{"formula": "anatase TiO2 with 2 Al for Ti and 1 Mo for Ti in 8 formula units", "case": "lowest arrangement found, stress-free, space group Cm, the ideal anatase cell's axes a ≤ b", "xc": "DFT (LDA)", "remark": "not checked against measurements", "lattice parameter a [Å]": 3.711, "b lattice parameter [Å]": 3.723, "cell parameter along the c axis [Å]": 9.399, "volume per f.u. [Å^3]": 32.46, "maximum angular distortion of the unit cell from 90° [°]": 0.1}
{"formula": "(Mg, Ta) co-doped layered hexagonal AlN with 25% Mg and 12.5% Ta on the cation sites, layers held flat", "case": "lattice-matched in plane to wurtzite (0001), biaxially strained by +3%, one SQS supercell (Al30Mg12Ta6N48)", "xc": "r2SCAN+rVV10", "remark": "not checked against measurements", "lattice parameter a [Å]": 3.314, "unit-cell edge c [Å]": 4.329}
{"formula": "TiO2 (anatase, 16 f.u.) with Sc on 1 of the Ti sites and 1 H in interstitial positions", "case": "minimum-energy configuration among those sampled, fully optimized, Pm symmetry, axes as in undistorted anatase, ordered a ≤ b", "xc": "r2SCAN+rVV10", "remark": "not checked against measurements", "lattice parameter a [Å]": 3.785, "b lattice parameter [Å]": 3.794, "cell parameter along the c axis [Å]": 9.590, "volume per f.u. [Å^3]": 34.43, "maximum angular distortion of the unit cell from 90° [°]": 0.2}
{"formula": "polar orthorhombic (Pca21) HfO2 with Co on 9.38% of the cation sites and compensating vacancies on 4.69% of the O sites", "case": "fully relaxed, single Hf29Co3O61 SQS", "xc": "DFT-HSE06", "remark": "not checked against measurements", "lattice parameter a [Å]": 5.204, "unit-cell parameter b [Å]": 5.037, "unit-cell edge c [Å]": 5.066}
{"formula": "CrB-type VB", "xc": "DFT-r2SCAN", "lattice parameter a [Å]": 3.0302, "b-axis lattice constant [Å]": 8.0028, "unit-cell edge length c [Å]": 2.9571, "expt.": "a = 3.059, b = 8.046, c = 2.971 Å (polycrystal, X-ray diffraction, on the paper's own axes)"}
{"formula": "rock salt ZnO with Sr on 8.33% of the cation sites", "case": "stress-free, one quasi-random Zn44Sr4O48 cell", "xc": "r2SCAN+rVV10", "remark": "not checked against measurements", "lattice parameter a [Å]": 4.351}
{"formula": "polar orthorhombic (Pca21) ZrO2 with Sc on 6.25% of the cation sites and compensating vacancies on 1.56% of the O sites", "case": "(111) epitaxial film, +1% biaxial strain, alloy modeled by one Zr30Sc2O63 SQS", "xc": "r2SCAN+rVV10", "remark": "not checked against measurements", "lattice parameter a [Å]": 5.281, "unit-cell parameter b [Å]": 5.075, "unit-cell edge c [Å]": 5.116}
{"formula": "yttrium-doped Al0.67Sc0.33N, hexagonal BN-like polymorph with planarity enforced, 8.33% cation-site doping", "case": "fully relaxed, single Al28Sc16Y4N48 SQS", "xc": "DFT-PBEsol", "remark": "not checked against measurements", "lattice parameter a [Å]": 3.490, "unit-cell edge c [Å]": 4.360}
{"formula": "oxygen-deficient Dy-doped rutile TiO2 (2 Ti-site Dy and 1 O vacancy in 16 f.u.)", "case": "lowest-energy arrangement identified, zero stress, space group P1, ideal rutile cell setting with a ≤ b", "xc": "DFT (LDA)", "remark": "not checked against measurements; the rutile cell is partly reconstructed; the rutile cell can't hold a distortion that may lower it", "lattice parameter a [Å]": 4.586, "b lattice parameter [Å]": 4.607, "cell parameter along the c axis [Å]": 3.014, "volume per f.u. [Å^3]": 31.81, "maximum angular distortion of the unit cell from 90° [°]": 2.8}
{"formula": "Mg-Sn co-doped wurtzite AlN with 4.17% Mg and 4.17% Sn on the cation sites", "case": "fully relaxed, single Al44Mg2Sn2N48 SQS", "xc": "DFT-PBEsol", "remark": "not checked against measurements", "lattice parameter a [Å]": 3.138, "unit-cell edge c [Å]": 5.021}
{"formula": "rutile TiO2 with 2 Ga for Ti and 1 Mo for Ti in 8 formula units", "case": "lowest arrangement found, stress-free, space group Imm2, the ideal rutile cell's axes a ≤ b", "xc": "DFT (LDA)", "remark": "not checked against measurements", "lattice parameter a [Å]": 4.561, "b lattice parameter [Å]": 4.561, "cell parameter along the c axis [Å]": 2.932, "volume per f.u. [Å^3]": 30.49, "maximum angular distortion of the unit cell from 90° [°]": 1.3}
{"formula": "layer-ordered wurtzite AlN with dopants filling adjoining basal planes in succession (Mg on 12.5% and Zr on 12.5% of all cation sites)", "case": "Al36Mg6Zr6N48 supercell, zero stress", "xc": "DFT-PBEsol", "remark": "not checked against measurements", "lattice parameter a [Å]": 3.186, "unit-cell edge c [Å]": 5.141}
{"formula": "anatase cell of 8 TiO2 units in which tungsten replaces 1 of the titanium atoms and nitrogen replaces 2 of the oxygen atoms", "case": "configuration: lowest energy found, stress: zero, space group: Cm, axes: ideal anatase with a ≤ b", "xc": "DFT (LDA)", "remark": "not checked against measurements", "lattice parameter a [Å]": 3.729, "b lattice parameter [Å]": 3.825, "cell parameter along the c axis [Å]": 9.431, "volume per f.u. [Å^3]": 33.63, "maximum angular distortion of the unit cell from 90° [°]": 0.8}
{"formula": "polar orthorhombic (Pca21) HfO2 with Al on 12.5% of the cation sites and compensating vacancies on 3.12% of the O sites", "case": "(001) epitaxial film, 0% biaxial strain, alloy modeled by one Hf28Al4O62 SQS", "xc": "r2SCAN+rVV10", "remark": "not checked against measurements; a more distorted form of the stress-free polar phase is lower", "lattice parameter a [Å]": 5.248, "unit-cell parameter b [Å]": 4.973, "unit-cell edge c [Å]": 5.027}
{"formula": "layered hexagonal (held flat) AlN with Mg on 33.3% of the cation sites and Ta on 16.7% of the cation sites", "case": "stress-free, one quasi-random Al24Mg16Ta8N48 cell", "xc": "DFT-PBEsol", "remark": "not checked against measurements", "lattice parameter a [Å]": 3.458, "unit-cell edge c [Å]": 4.237}
{"formula": "HgIn", "sg": "R-3m", "xc": "RPBE", "lattice parameter a (hexagonal setting) [Å]": 3.751, "c (hexagonal axes) [Å]": 14.447}